Simulation summary

| Compound | Space group | Case | Functional | Remark | Volume [A^3/atom] | expt. |
|---|---|---|---|---|---|---|
| Mo2Ta2W3 | R-3m | - | HISS | - | 16.1 | - |
| Cs2NaInCl6 | Fm-3m | - | r²SCAN | - | 29.4 | - |
| CdCu2SSeSiTe2 | P1 | - | HISS | - | 24.2 | - |
| AgHg2ScSe4 | I-42m | - | LDA | - | 27.1 | - |
| NbSe2 | P4_2/mnm | external pressure of 2.5 GPa | r²SCAN | - | 22.9 | NbSe2 (P-6m2) at ambient pressure: volume 21.56 Å³/atom (diffraction) |
| AuAg4 | I4/m | at 10 GPa | PET-OMat-S (machine-learned potential) | - | 16.4 | - |
| Co2Si | Fm-3m | (001)-plane biaxial strain: -2% | HSE06 | doubtful | 13.0 | unstrained Co2Si (Pnma): volume 10.89 Å³/atom (diffraction) |
| SrGa2Te4 | Cccm | - | GGA-PBEsol | - | 31.9 | volume 32.54 Å³/atom (diffraction) |